Computed values

With PET-OMAD-S (machine-learned potential), we obtain for cubic MgZn₃S₄ (P4̄3m) a VRH shear modulus G of 27.91 GPa, an aggregate Young's modulus Y (VRH) of 73.94 GPa, a maximum zone-centre vibrational frequency of the computational cell of 360.7 cm⁻¹, a mixing enthalpy with respect to F4̄3m ZnS and F4̄3m MgS of 10.37 meV atom⁻¹, a Poisson's ratio from the Hill-averaged bulk and shear moduli of 0.325 and a longitudinal sound speed in the polycrystalline material of 5.453 km s⁻¹. With DFT (PBEsol), we obtain for tetragonal Mg₃STe₂ (I4̄m2) an electron effective mass of 0.21 mₑ. When unstrained Li2S (Fm-3m) is measured, the volume is 15.62 Å³/atom (diffraction). Calculations on antifluorite Li2S (Fm-3m) (-1.2% biaxial strain in the (111) plane) with SevenNet-0 (machine-learned potential) yield a cell volume per atom of 15 Å³ per atom. Calculations on tetragonal RhCuIn₂ (P4/mmm) with WC yield an average DOS within approximately ±0.2 eV of the Fermi level of 0.460 states/eV per atom and an average electron speed at the Fermi level of 5.721 10⁵ m/s. Measurements on CaMgC2O6 (R-3) find a formation enthalpy of -2330 kJ/mol (298.15 K, Holland-Powell assessment of calorimetry and phase equilibria). Calculations on dolomite CaMgC2O6 (R-3) with DFT (PBE) yield a formation energy per atom of -2.2 eV atom⁻¹. With LAK, we obtain for cubic Sc₄Sb₃P (Pm3̄m) (remark: doubtful: it includes the strain energy of another functional's geometry) a formation energy per atom of -0.9 eV atom⁻¹. With LAK, we obtain for trigonal Al₃AsSb₂ (P3m1) (+3% uniaxial deformation along [0001], cell otherwise fixed) a reciprocal of the direction-averaged inverse hole effective mass of 0.207 mₑ, a strain energy of 9.339 meV atom⁻¹ and a stress along the uniaxial loading direction (positive for tension) of 3.444 GPa. Calculations on rhombohedral Ni₃Ti₂S₂ (R3̄m) with DFT (PBEsol) yield a softest optical mode frequency at q = 0 (negative if unstable) of -100.2 cm⁻¹.